Computed values

| formula | space group | case | expt. | theory | remark | result |
|---|---|---|---|---|---|---|
| NbMnPt2 | I4/mmm | - | - | SevenNet-l3i5 (machine-learned potential) | not the ground state | bulk modulus B_0 197 GPa |
| NbTa3 | Immm | at 8 GPa | - | DFT (r2SCAN) | - | unit-cell parameter a 3.264 Å; cell parameter along the b axis 4.620 Å; c lattice constant 9.206 Å; D_calc 15.21 g/cm³; average nearest-neighbor distance 2.797 Å; mean distance between the tantalum site and the 8 closest atoms 2.831 Å |
| Ga3BAsBi3 | Cm | - | - | DFT-LDA | - | mean density of states in a window of roughly ±0.4 eV centred on E_F 0.097 states/eV per atom |
| CuNi | Pm-3m, no. 221 | - | - | RPA@r²SCAN | - | enthalpy of formation 0.11 eV/atom |
| BiO2 | C2/c, no. 15 | - | - | DFT (r2SCAN) | - | lowest ω_opt(Γ) (< 0 if imaginary) 55.78 1/cm |
| C2HfNbTa | Imm2, no. 44 | +2% biaxial strain in the (001) plane | - | DFT (r2SCAN) | - | longest Ta bond length in the first coordination shell 2.227 Å; lattice strain Δd/d_0 of the (001) planes -1.319 % |
| B2BaO6Sn | R-3, no. 148 | -1.5% biaxial strain in the (0001) plane | - | DFT (r2SCAN) | - | strain energy 3.475 meV/atom; mean biaxial stress (tension positive) -2.846 GPa |
| AlGa3P2Sb2 | Cmm2, no. 35 | +3% uniaxial strain along [001] | - | B3LYP | - | mean atomic volume 25.8 Å³/atom |
| Pb4Se3Te | Pmmm, no. 47 | - | - | DFT (r2SCAN) | without LO-TO splitting | highest-frequency Γ mode without LO–TO splitting 131 1/cm |
| Cu2NiTa4 | Cmmm, no. 65 | - | - | hybrid DFT (HSE06) | - | enthalpy of formation 0.03 eV/atom |
| MoSSe3V | P3m1, no. 156 | - | - | LAK | doubtful: it includes the strain energy of another functional's geometry | enthalpy of formation -0.75 eV/atom |
| AgSn3Sr2 | Cm, no. 8 | - | - | DFT (PBEsol) | - | mean atomic volume 27.9 Å³/atom |
| Rh2CuSn | I4/mmm | - | Rh2CuSn (Fm-3m): volume 14.51 Å³/atom (diffraction) | DFT (r2SCAN) | - | mean atomic volume 14.6 Å³/atom |
| Ga3P2Sb | I-4m2, no. 119 | - | Ga3P2Sb (alloy, F-43m): band gap 1.7 eV (film, spectroscopic ellipsometry) | hybrid DFT (HSE06) | - | theoretical bandgap energy 1.28 eV |
| Ti3Au | Cmcm | on the lattice of Ti3Rh | - | DFT (PBEsol) | - | mean density of states in a window of roughly ±0.2 eV centred on E_F 1.215 states/eV per atom |
| Ag2CaGe2Y | P-3m1, no. 164 | - | - | HSEsol | without LO-TO splitting | highest-frequency Γ mode without LO–TO splitting 209 1/cm |
| Ba4CaSe5 | R-3m, no. 166 | - | - | optB88-vdW | - | bulk modulus B_0 40 GPa |
| S5SeSn3 | P3m1, no. 156 | +1.5% biaxial strain in the (0001) plane | - | r²SCAN+D3(BJ) | - | unit-cell parameter a 3.742 Å; c lattice constant 17.77 Å; D_calc 4.586 g/cm³; average nearest-neighbor distance 2.604 Å; minimum first-shell distance around Se 2.684 Å; longest Se bond length in the first coordination shell 2.684 Å |
| Al3InNi4 | P4/mmm, no. 123 | - | - | DFT (r2SCAN) | - | room-temperature resistivity 7.4 μΩ·cm |
| Cu2GeS3SeSr | P1, no. 1 | - | - | DFT (PBEsol) | - | D_calc 4.568 g/cm³; average nearest-neighbor distance 2.336 Å; unit-cell parameter a 5.955 Å; cell parameter along the b axis 6.016 Å; c lattice constant 6.128 Å; mean bond length at the Cu site for 5-fold coordination 2.521 Å |
| GeNi2 | P63/mmc, no. 194 | +1% biaxial strain in the (0001) plane | - | PET-OMat-S (machine-learned potential) | - | lowest ω_opt(Γ) (< 0 if imaginary) 82.23 1/cm |
| Mn2RuSc2Sn | C2/m, no. 12 | - | - | HISS | - | theoretical bandgap energy 0.00 eV |
| As3GaIn4P2 | R3m, no. 160 | - | - | PET-OMat-S (machine-learned potential) | - | shear modulus (VRH average) 28.63 GPa; E_Hill 72.66 GPa; stiffness matrix element C11 95.83 GPa; stiffness matrix element C12 33.05 GPa; stiffness matrix element C13 27.29 GPa; stiffness matrix element C33 104.7 GPa |
| HgGa7 | Fm-3m | - | - | DFT (PBEsol) | - | theoretical bandgap energy 0.00 eV |
| Sc2N | R-3m | - | - | PET-OMat-S (machine-learned potential) | - | shear modulus (VRH average) 44.70 GPa; E_Hill 115.3 GPa; relative total energy (P63mc phase taken as zero) 0.52 meV/atom; isotropic Poisson ratio (VRH) 0.290; polycrystalline longitudinal sound velocity 6.531 km s⁻¹; speed of sound (shear waves, polycrystal) 3.550 km s⁻¹ |
| Al3PAsSb | P3m1 | - | - | DFT (PBEsol) | - | bulk modulus B_0 68 GPa |
| AgInTiZn | P4mm, no. 99 | - | - | GAM | - | enthalpy of formation -0.07 eV/atom |
| AlO6RuSr2 | Fm-3m, no. 225 | +1% biaxial strain in the (001) plane | - | hybrid DFT (HSE06) | not the ground state | magnetic moment 0.30 μB per atom |
| CuAu-I-type MnPt | - | -1.6% uniaxial strain along [001] | - | hybrid DFT (HSE06) | - | strain energy 1.228 meV/atom; uniaxial stress (+ tensile, − compressive) -1.352 GPa |
| Cu2In2PdPtZr2 | P-4m2, no. 115 | - | - | DFT (PBEsol) | - | room-temperature resistivity 48.4 μΩ·cm |
| O4SiSr2 | I4/mmm, no. 139 | - | - | SevenNet-l3i5 (machine-learned potential) | - | lowest ω_opt(Γ) (< 0 if imaginary) 136.1 1/cm |
| CaPt4YZn2 | P-6m2, no. 187 | - | - | DFT (PBEsol) | - | mean density of states in a window of roughly ±0.2 eV centred on E_F 0.398 states/eV per atom; shear modulus (VRH average) 42.06 GPa; E_Hill 111.1 GPa; stiffness matrix element C11 186.0 GPa; stiffness matrix element C12 107.4 GPa; stiffness matrix element C13 63.23 GPa |